ordered ZnS0.5Te0.5 (R3m), +0.8% equibiaxial strain in (0001) by Stillinger-Weber (force field) → volume 24 Å³/atom
rock-salt sodium iodide, external pressure of 3 GPa by PBE → volume 30 Å³/atom; vs lab value: NaI (Fm-3m) at ambient pressure: volume 33.90 Å³/atom (diffraction)